{"formula": "ordered In₀.₅Ga₀.₂₅Al₀.₂₅N", "sg": "I4̄2m", "xc": "PBE", "lattice constant a [Å]": 4.733, "lattice constant c [Å]": 9.589, "density [g/cm³]": 5.913, "mean distance to the nearest neighbour [Å]": 1.996}
{"formula": "Ga2AlPAs2", "sg": "Pm", "case": "+2% biaxial strain in the (001) plane", "xc": "PBEsol", "lattice constant a [Å]": 6.987, "lattice constant b [Å]": 4.039, "lattice constant c [Å]": 9.598, "density [g/cm³]": 4.258, "mean distance to the nearest neighbour [Å]": 2.421, "shortest distance from Al to its first shell of neighbours [Å]": 2.435}
{"formula": "SnZrS₄", "sg": "P2/m", "xc": "PBE+D3(BJ)", "lattice constant a [Å]": 5.741, "lattice constant b [Å]": 3.640, "lattice constant c [Å]": 6.403, "density [g/cm³]": 4.198, "mean distance to the nearest neighbour [Å]": 2.557, "β of the conventional cell [°]": 91.95}
{"formula": "CsLiCoF4", "sg": "P21/c", "xc": "PBE+U", "lattice constant a [Å]": 5.790, "lattice constant b [Å]": 9.377, "lattice constant c [Å]": 11.43, "β of the conventional cell [°]": 119.9}
{"formula": "ordered CoGe₀.₄Si₀.₆", "sg": "P4/mmm", "xc": "PBEsol", "lattice constant a [Å]": 2.750, "lattice constant c [Å]": 14.61, "density [g/cm³]": 7.879, "mean distance to the nearest neighbour [Å]": 2.396, "shortest distance from Si to its first shell of neighbours [Å]": 2.340, "longest distance from Si to its first shell of neighbours [Å]": 2.405}
{"formula": "GaSBr", "case": "two-dimensional crystal", "xc": "PBEsol", "lattice constant a [Å]": 3.516, "lattice constant b [Å]": 4.998, "mean distance to the nearest neighbour [Å]": 2.443, "height between the outermost atoms [Å]": 5.554, "shortest distance from Ga to its first shell of neighbours [Å]": 2.393, "longest distance from Ga to its first shell of neighbours [Å]": 2.543}
{"formula": "ReMo₂TiS₈", "sg": "Imm2", "case": "+1% [100] uniaxial strain", "xc": "PBE+D3(BJ)", "lattice constant a [Å]": 3.187, "lattice constant b [Å]": 23.81, "lattice constant c [Å]": 5.495, "density [g/cm³]": 5.436, "mean distance to the nearest neighbour [Å]": 2.390, "shortest distance from Ti to its first shell of neighbours [Å]": 2.389}
{"formula": "Al₂Ga₄P₃As₃", "sg": "P3m1", "case": "-0.5% [112̄0] uniaxial strain", "xc": "r2SCAN", "lattice constant a [Å]": 3.922, "lattice constant c [Å]": 19.41, "density [g/cm³]": 4.191, "mean distance to the nearest neighbour [Å]": 2.396, "shortest distance from As to its first shell of neighbours [Å]": 2.418, "longest distance from As to its first shell of neighbours [Å]": 2.459}
{"formula": "cubic perovskite yttrium orthoaluminate", "sg": "Pm3̄m", "xc": "PBEsol", "lattice constant a [Å]": 3.676, "density [g/cm³]": 5.481, "mean distance to the nearest neighbour [Å]": 1.990, "shortest distance from Al to another atom [Å]": 1.838, "observed": "YAlO3 (orthorhombic perovskite, Pnma): density 5.35 g/cm³"}
{"formula": "NbMnN", "sg": "I41md", "case": "+2% biaxial strain in the (001) plane", "xc": "PBEsol", "lattice constant a [Å]": 4.219, "lattice constant c [Å]": 7.758, "density [g/cm³]": 7.786, "mean distance to the nearest neighbour [Å]": 1.993, "shortest distance from Nb to its first shell of neighbours [Å]": 2.110, "longest distance from Nb to its first shell of neighbours [Å]": 2.116}
{"formula": "InAlSc₄N₆", "sg": "C2/m", "case": "+1% [010] uniaxial strain", "xc": "PBEsol", "lattice constant a [Å]": 5.454, "lattice constant b [Å]": 9.462, "lattice constant c [Å]": 5.446, "density [g/cm³]": 5.083, "mean distance to the nearest neighbour [Å]": 2.166, "shortest distance from N to its first shell of neighbours [Å]": 2.060}
{"formula": "Mn₂Li₃F₇", "sg": "C2/c", "xc": "PBE+U", "lattice constant a [Å]": 10.96, "lattice constant b [Å]": 5.259, "lattice constant c [Å]": 9.904, "β of the conventional cell [°]": 100.0}
{"formula": "M'-type yttrium tantalate", "case": "under biaxial strain of +2.4% in the (010) plane", "xc": "PBEsol", "lattice constant a [Å]": 5.227, "lattice constant b [Å]": 5.300, "lattice constant c [Å]": 5.414, "density [g/cm³]": 7.444, "mean distance to the nearest neighbour [Å]": 1.991, "shortest distance from Ta to its first shell of neighbours [Å]": 1.883, "observed": "YTaO4 (M' monoclinic, P2/c): density 7.55 g/cm³ (lightly doped phosphor); YTaO4 (P2/c): a = 5.108 Å (powder XRD, on the paper's own axes)"}
{"formula": "NbTiCl₆", "sg": "Fm3̄m", "xc": "PBEsol", "lattice constant a [Å]": 9.522, "density [g/cm³]": 2.719, "mean distance to the nearest neighbour [Å]": 2.370, "shortest distance from Cl to its first shell of neighbours [Å]": 2.367, "longest distance from Cl to its first shell of neighbours [Å]": 2.394}
{"formula": "VTaS₅", "sg": "I4mm", "xc": "PBE", "lattice constant a [Å]": 6.329, "lattice constant c [Å]": 11.19, "density [g/cm³]": 2.907, "mean distance to the nearest neighbour [Å]": 2.240, "shortest distance from V to its first shell of neighbours [Å]": 2.192, "longest distance from V to its first shell of neighbours [Å]": 2.258}
{"formula": "Tl₉Sb₂AsS₉", "sg": "P3m1", "case": "under biaxial strain of +3% in the (112̄0) plane", "xc": "PBE", "lattice constant a [Å]": 10.01, "lattice constant c [Å]": 7.777, "density [g/cm³]": 6.163, "mean distance to the nearest neighbour [Å]": 2.673, "shortest distance from As to its first shell of neighbours [Å]": 2.287, "longest distance from As to its first shell of neighbours [Å]": 2.295}